Computed values

K2Th2S5 (Cmce) / Meep, on r2SCAN+rVV10 with the gap of HSE06 / extinction ratio of the wire-grid polarizer at 193 nm: 35.9 dB / WGP transmittance T at λ = 193 nm: 26 %
CaSi2O5 (Pbam), temperature: 300 / Boltzmann equation in PET-MAD, on a structure that the potential relaxed and DFT didn't / mean lattice thermal conductivity κL at room temperature (BTE, machine learning potential): 13.74 W/m-K / lattice contribution to the thermal conductivity at room temperature, maximum over all directions (Boltzmann transport, machine-learnt potential): 14.83 W/m-K / MLIP-BTE phonon thermal conductivity at room temperature, minimised over all directions: 12.08 W/m-K / ratio of maximum to minimum directional lattice thermal conductivity at room temperature from the Boltzmann transport equation with a machine learning interatomic potential: 1.23 / isotropic average of κl at room temperature in the absence of isotopic disorder (MLFF-based Boltzmann transport calculation): 13.88 W/m-K / mean ratio of phonon linewidth to phonon frequency at room temperature from the Boltzmann equation with MLIP force constants: 0.99 %
Ba3PbCl4F4 (111) (P4mm) / r2SCAN+rVV10 / surface formation energy: 0.5 J m⁻²
Y3InN2 (P6_3/mmc) / isotropic Eliashberg theory in r2SCAN / superconducting critical temperature Tc (isotropic Migdal–Eliashberg, r2SCAN, with any spin–orbit coupling correction): 1.3 K
Ti2NiB2 (Cmmm) / r2SCAN+rVV10, from the Fermi surface / ⟨ωp⟩: 4.12 eV
SrPdGa3 (Cmcm) / Meep, on r2SCAN / WGP extinction ratio at 193 nm: 12.1 dB / pass-axis transmittance of the wire grid at 193 nm: 25 %
SrLaSi4 (I-4m2) / r2SCAN / bulk modulus B0: 70 GPa
huntite-type yttrium gallium borate (R32) / r2SCAN / shear modulus G: 70 GPa / modulus of elasticity: 188 GPa
Ag2FeGeS4 (Pmn21) / time-dependent r2SCAN / main EELS peak energy (TDDFT): 18.8 eV
InBi (F-43m) / r2SCAN+rVV10, with independent particles / imaginary part of the film's refractive index at 193 nm: 1.87 / Re(ñ) of the film at 193 nm: 0.72 / thickness giving an optical density (OD) of 3 at a wavelength of 193 nm: 62 nm
α-dibismuth tritelluride / r2SCAN / mean atomic volume: 37 Å^3/atom [measured: volume = 33.87 Å³/atom (diffraction)]
Y4Ga2O (P2_1/m) / r2SCAN / bulk modulus B0: 62 GPa